Calculated properties

Within EAM (force field), Fe2PtNi in Pmmm is found to have a mean atomic volume of 11.8 A^3/atom. Within DFT-PBEsol, Ag3InO2 in #166 (at 7.5 GPa) is found to have a mean atomic volume of 16.5 A^3/atom. As2Ga5P2Sb in #160 (-3% biaxial strain in the (0001) plane) was studied in DFT-PBE, where its mean atomic volume equals 22.7 A^3/atom. As measured, HfOs (Pm-3m) has a volume of 16.99 Å³/atom (diffraction). Within PW91, HfOs in Pm-3m is found to have a mean atomic volume of 17.3 A^3/atom. Experiment gives AsY (Fm-3m) at ambient pressure a volume of 24.21 Å³/atom (diffraction). Within DFT-r2SCAN, B1 AsY (at 3 GPa) is found to have a mean atomic volume of 23.9 A^3/atom. GaSbSe2Te in #160 was studied in PBE+D3(BJ), where its mean atomic volume equals 25.6 A^3/atom. Within MACE-MPA-0+D3(BJ) (machine-learned potential), Mg2O6SiSn in #8 is found to have a mean atomic volume of 10.7 A^3/atom. Within DFT (LDA), HfZr3O8 in C2/m is found to have a mean atomic volume of 10.6 A^3/atom. AlAuRhRu in #47 (at 9 GPa) was studied in MACE-MPA-0 (machine-learned potential), where its mean atomic volume equals 14.4 A^3/atom. Within DFT-r2SCAN, Al2AsGaSb2 in #44 is found to have a mean atomic volume of 27.1 A^3/atom. Within GFN1-xTB (tight binding), AlInP2 in #115 (-0.5% biaxial strain in the (001) plane) is found to have a mean atomic volume of 23.7 A^3/atom. Within DFT-r2SCAN, CuSScSe in #25 is found to have a mean atomic volume of 22.5 A^3/atom.